Computed values

Task: estimate the GW (G0W0@r2SCAN) result for GaSbO4 [C2/m, #12] (+0.75% shear strain between [010] and [001]).
Answer: calculated electronic band gap 3.7 eV

In experiments on PbSnO3 (Fd-3m) at ambient pressure, the band gap is 2.8 eV (powder, UV-vis diffuse reflectance).
Q: What does SCAN0 give for PbSnO3 [R-3] (at 10 GPa)?
A: The calculated electronic band gap is 4.5 eV.

Task: estimate the DFT (PBEsol) result for Au2CdGeS4 [Pmn2_1, #31] (+0.8% biaxial strain in the (100) plane).
Answer: calculated electronic band gap 0.8 eV

Task: estimate the DFT (PBEsol) result for Na4Cd4P2BiSb [Pm, #6] (+3.38% shear strain between [100] and [010]).
Answer: calculated electronic band gap 0.0 eV

Q: What does DFT (PBEsol) give for RuVCoGa [F-43m, #216] (on the lattice of RuFeCoGa)?
A: The calculated electronic band gap is 0.0 eV.

Q: What does BEEF-vdW give for Pt5Ru [Cmmm]?
A: The calculated electronic band gap is 0.0 eV.

Q: What does BEEF-vdW give for ordered LuSe0.8S0.2 [I4/mmm, #139]?
A: The calculated electronic band gap is 0.0 eV.

Q: What does HSE06@PBE give for CsZnAs3O6 [R3, #146]?
A: The calculated electronic band gap is 4.2 eV.

Q: What does DFT-LDA give for TiNiGe [P-62m] (+0.8% biaxial strain in the (10-10) plane)?
A: The calculated electronic band gap is 0.0 eV.

Task: estimate the hybrid DFT (HSE06) result for AuCu [Pm-3m, #221] (-1.2% biaxial strain in the (001) plane).
Answer: calculated electronic band gap 0.0 eV

Q: What does SCAN give for TaTi2SiC4 [P3m1, #156]?
A: The calculated electronic band gap is 0.0 eV.

Measurements on unstrained ZnSnSb2 (I-42d) find a band gap of 0.4 eV.
Q: What does BEEF-vdW give for ZnSnSb2 [I-42d, #122] (+1.5% uniaxial strain along [100])?
A: The calculated electronic band gap is 0.0 eV.

Q: What does DFT-LDA give for Ge2N2O [Cmc2_1, #36] (+3.38% shear strain between [100] and [010])?
A: The calculated electronic band gap is 2.9 eV.

Q: What does TASK give for Mg3Si2GeP6 [C2, #5]?
A: The calculated electronic band gap is 1.4 eV.

Task: estimate the mBEEF result for Sr4Ca2SnGeTe8 [C2/m, #12].
Answer: calculated electronic band gap 1.9 eV

Task: estimate the DFT-LDA result for ordered Ga0.5Al0.5N [Cm, #8].
Answer: calculated electronic band gap 3.1 eV

Task: estimate the optB88-vdW result for Hf4TiS5Se5 [P3m1] (-1% biaxial strain in the (0001) plane) (remark: doubtful: the gap is so narrow that the bands may be crossed or inverted).
Answer: calculated electronic band gap 0.1 eV

Q: What does HISS give for LiCa5Hg5Sn [Imm2, #44]?
A: The calculated electronic band gap is 0.0 eV.

Task: estimate the HSE03 result for YGaO3 [Imma, #74].
Answer: calculated electronic band gap 5.4 eV

Task: estimate the hybrid DFT (HSE06) result for Pt5Ag3 [R-3m, #166].
Answer: calculated electronic band gap 0.0 eV

Task: estimate the BLYP result for TaZnAl2 [P4/mmm, #123].
Answer: calculated electronic band gap 0.0 eV

Task: estimate the r2SCAN0 result for C12H12N2Te2 [P-1, #2] (at 4 GPa).
Answer: calculated electronic band gap 2.7 eV

Q: What does DFT (r2SCAN) give for LiHSe [Pmc21]?
A: The calculated electronic band gap is 3.2 eV.

Q: What does hybrid DFT (HSE06) give for BaAuSeF [P4/nmm] (on the lattice of BaAgSeF)?
A: The calculated electronic band gap is 1.4 eV.

Q: What does AM05 give for Cr4AlN3 [P63/mmc] (on the lattice of Ti4AlN3)?
A: The calculated electronic band gap is 0.0 eV.

Q: What does HSE12s give for C4H9P7 [P2_1/m, #11]?
A: The calculated electronic band gap is 0.0 eV.

Task: estimate the DFT (PBEsol) result for Ag8Al2P [C2/m, #12].
Answer: calculated electronic band gap 0.0 eV

Q: What does MS0 give for Ba2Hf13O22 [Cmce, #64]?
A: The calculated electronic band gap is 0.0 eV.

Q: What does AM05 give for Ir3GaC [Pm-3m, #221]?
A: The calculated electronic band gap is 0.0 eV.

Task: estimate the r2SCAN+SOC result for TiPdGe [P-62m, #189].
Answer: calculated electronic band gap 0.0 eV

Task: estimate the hybrid DFT (HSE06) result for MgLa2ZrO6 [R-3, #148] (+1.5% biaxial strain in the (0001) plane, other dimensions held).
Answer: calculated electronic band gap 5.9 eV

Q: What does DFT (r2SCAN) give for rhombohedral BiAlO3 [R3c] (-1% biaxial strain in the (10-10) plane)?
A: The calculated electronic band gap is 3.3 eV.